Computed values

SrMgPtGe2 (I-4m2, No. 119) ((001) plane strained biaxially by +0.75%) was studied in LDA, where its theoretical band gap equals 0.00 eV.
Within r2SCAN, CaCu2Al (P63/mmc, No. 194) (cell parameters taken from BaCu2Al) is found to have a theoretical band gap of 0.00 eV.
Ga2AlNP2 (I-4m2) (+3% uniaxial strain along [001], other dimensions held) was studied in r2SCAN, where its theoretical band gap equals 0.84 eV.
lithium orthotantalate (C2/m, No. 12) ((001) plane strained biaxially by -1%) was studied in PBEsol, where its theoretical band gap equals 2.45 eV. Experimentally, unstrained Li3TaO4 (alloy, Fm-3m) has a band gap of 4.65 eV.